Calculations on KNi2MnO6 (space group R-3) with r2SCAN+U yield a formation energy from the elements of -1.39 eV/atom.

With PBEsol, we obtain for Al2O3: the α-Al2O3(0001) surface with 1 O and 3 H added, structure ac8ad3 a total energy change from the initial state of -2.99 eV.

With HSE06, we obtain for ZnO (space group P4/nmm) a theoretical energy gap of 2.28 eV. In experiments on ZnO (P63mc), the band gap is 3.35 eV (300 K).

Calculations on La2C2Cl (space group C2/c) with r2SCAN+rVV10 yield a formation energy from the elements of -1.19 eV/atom.

Calculations on CaBa2H6 (space group P-62m) with r2SCAN yield a volume per atom of 15.7 A^3/atom.

Calculations on HgAsO3(10-11) (space group P-31m) with HSE06, with the vacuum from r2SCAN+rVV10 yield a HSE06 ionization potential of 7.68 eV and an electron affinity χ of the lowest-energy surface calculated with HSE06 of 5.09 eV.

With PBE, we obtain for CrB-type YSi a mass per unit volume of 4.48 g/cm3, an energy above the lowest-energy combination of other phases of -86 meV per atom, a cohesive energy E_c of 5.23 eV/atom and a total density of states (TDOS) at E_F of 0.53 per eV per atom. In the lab, it shows a density of 4.54 g/cm³ (BCr type).

Calculations on Tc2WZr(111) (space group Fm-3m) with r2SCAN+rVV10 yield a surface formation energy of 3.37 J/m².

With rev-vdW-DF2, we obtain for PtZn2Cl8 (space group P-3) a total magnetic moment per atom of 0.00 μB per atom.

Calculations on MgAu2 (space group I4/mmm) with r2SCAN yield a formation energy from the elements of -0.47 eV/atom.

With PBE, we obtain for a Σ5(210) V bicrystal with C at the boundary a solute segregation energy of -1.42 eV per solute, a solute embrittlement potency (EP) of -0.987 eV per solute, a segregation energy E_seg of the most weakly bound solute atom of -1.42 eV and a GB expansion δz of 0.279 Å.

With r2SCAN+rVV10, we obtain for Pb5Mg2O12 (space group C2/m) a total magnetic moment per atom of 0.00 μB per atom.

Calculations on rock salt PbTe with r2SCAN+rVV10 yield a total magnetic moment per atom of 0.00 μB per atom.

Calculations on Si: silicon with 1 Au, 2 C and 2 H added, and 2 Si removed, structure fc0648 with PBEsol yield a total energy change from the initial state of -0.38 eV.

With r2SCAN+rVV10, we obtain for AlSBr (space group I2_12_12_1) a total magnetic moment per atom of 0.00 μB per atom.

Calculations on YAcS2 (space group R-3m) with r2SCAN yield a volume per atom of 24.6 A^3/atom.

With r2SCAN, we obtain for Ba3ClF5 (space group P4/mmm) a total magnetic moment per atom of 0.00 μB per atom.

With r2SCAN, we obtain for inverse perovskite Ba3SiO a mass per unit volume of 4.90 g/cm3, an energy above the lowest-energy combination of other phases of -28 meV per atom and a cohesive energy E_c of 4.13 eV/atom.

Calculations on Ni2HfTbSb2 (space group P-4m2) with r2SCAN yield a volume per atom of 19.8 A^3/atom.

With r2SCAN, we obtain for La2LiCCl2(0001) (space group P-3m1) a work function φ of 1.67 eV.

With r2SCAN, we obtain for In2ZnLi2O5 (space group Cm) an E_b (hydrogenic donor) of 10.85 meV, an effective Bohr radius of a hydrogenic donor of 30.1 Å and an ε_static (point-charge screening) of 22.1.

With r2SCAN+rVV10, we obtain for K2C2 (space group Immm) a volume per atom of 25.7 A^3/atom. In the lab, K2C2 (C2/m) shows a volume of 32.07 Å³/atom (diffraction).

With r2SCAN, we obtain for famatinite Cu3SbS4 a mass per unit volume of 4.72 g/cm3, an energy above the lowest-energy combination of other phases of 15 meV per atom, a cohesive energy E_c of 3.57 eV/atom and a total density of states (TDOS) at E_F of 0.13 per eV per atom. Experiment gives it a density of 4.687 g/cm³ (famatinite, 299 K, X-ray density).

With HSE (33% exact exchange) with charged-cell correction, we obtain for GaAs, doped with 10^19.25 cm⁻³ Be, grown at 550 °C with anion share 0.52 and 10^−1 bar of hydrogen, annealed at 550 °C an acceptor energy level of 0.0205 eV.